Task: estimate the DFT (r2SCAN) result for BaMgIn3 [I-4m2, tetragonal] (+1.5% uniaxial strain parallel to [100]).
Answer: volume 29.7 Å³ per atom

Task: estimate the DFT (PBEsol) result for Ag2LaYS4 [I-4m2] (remark: without LO-TO splitting).
Answer: highest zone-center phonon frequency 310 cm⁻¹

Task: estimate the GAM result for ordered Mg0.25Hg0.75S [R3m, rhombohedral] (biaxially strained by +1.5% in the (11-20) plane).
Answer: calculated band gap 0.25 eV

Experiment gives NbS2 (phase not stated) a formation enthalpy of -356 kJ/mol (298.15 K).
Q: What does rMS-RPBEl give for 2H-NbS2 (remark: doubtful: it includes the strain energy of another functional's geometry)?
A: The formation energy is -0.94 eV per atom.

Task: estimate the DFT (PBEsol) result for GaB2As3 [P6_3mc, hexagonal] (with the lattice vectors of AlB2As3).
Answer: density of states within about 0.4 eV of the Fermi level 0.117 states/eV per atom

Task: estimate the DFT (PBEsol) result for FeAlSn [I4mm] (+2.25% biaxial strain in the (001) plane).
Answer: density of states within about 0.2 eV of the Fermi level 0.202 states/eV per atom, mean Fermi velocity 5.699 10⁵ m/s, spin polarisation near the Fermi level 89.24 %, largest spin moment on one atom 1.196 μB, magnetocrystalline anisotropy (positive for an easy axis) 0.038 meV/atom and magnetocrystalline anisotropy per volume (positive for an easy axis) 0.391 MJ/m³

Task: estimate the SCAN+rVV10 result for YScPt2 [P4/mmm, tetragonal].
Answer: density of states within about 0.2 eV of the Fermi level 0.519 states/eV per atom and mean Fermi velocity 7.388 10⁵ m/s

As measured, LiH (Fm-3m) has a shear modulus of 35 GPa (polycrystal, 298 K, 7Li isotope, ultrasound), a Young's modulus of 79.3 GPa (polycrystal, 298 K, 7Li isotope, Voigt average of single-crystal constants, ultrasound), a C11 of 63.6 GPa (single crystal, ultrasonic sound velocity), a C12 of 15 GPa (single crystal, 298 K, natural Li isotopes, adiabatic) and a C44 of 46.04 GPa (single crystal, 298 K, natural Li isotopes, adiabatic).
Q: What does AM05 give for LiH [Fm-3m]?
A: The shear modulus (Hill average) is 45.53 GPa, the Young's modulus (Hill average) is 96.50 GPa, the elastic constant C11 is 88.58 GPa, the elastic constant C12 is 10.50 GPa and the elastic constant C44 is 50.46 GPa.